α-elemental tin in Fd-3m, No. 227 | revPBE+D3 | bulk elastic modulus 40 GPa [experimental value: bulk modulus = 43 GPa (diamond cubic (alpha))]
LaSbS2Br2 in P21/c, No. 14 | vdW-DF3-opt2 | atomic volume 27.7 Å3/atom [experimental value: volume = 28.48 Å³/atom (diffraction)]
alpha-gallium trifluoride | r2SCANh | a-axis lattice constant 4.928 angstrom | cell length c 13.069 angstrom [experimental value: a = 5.012, c = 12.99 Å (293 K, diffraction)]
potassium triborate in P21/c, No. 14 | AM05 | a-axis lattice constant 9.466 angstrom | b-axis lattice constant 6.697 angstrom | cell length c 21.268 angstrom | ∠(a, c) 93.92 deg
MoNa3O4Cl in P4/nmm, No. 129 | HSE06+D3 | a-axis lattice constant 7.373 angstrom | cell length c 5.241 angstrom [experimental value: a = 7.494, c = 5.341 Å (296 K, diffraction)]
β-magnesium molybdate | PBE0 | heat of formation -2.33 eV/atom [experimental value: formation enthalpy = -329.9 kcal/mol (298 K)]
ZnWO4 in P2/c | r²SCAN | elastic stiffness constant C33 301 GPa | elastic stiffness constant C44 66.9 GPa | elastic stiffness constant C66 26.0 GPa
BaV2O8Se in Pnma, No. 62 | r2SCANh | heat of formation -2.33 eV/atom
chalcocyanite (copper sulphate) | r2SCAN0 | atomic volume 11.2 Å3/atom [experimental value: volume = 11.36 Å³/atom (diffraction)]
Ni2NbAl in Fm-3m | HSE06 | atomic volume 13.1 Å3/atom
FeLa4Sb2S10 in Pbcm, No. 57 | HSE06+D3 | heat of formation -1.73 eV/atom
CZGSe in I-4, No. 82 | HSE06 | theoretical smallest direct gap 1.16 eV [experimental value: band gap = 1.38 eV (powder, diffuse reflectance)]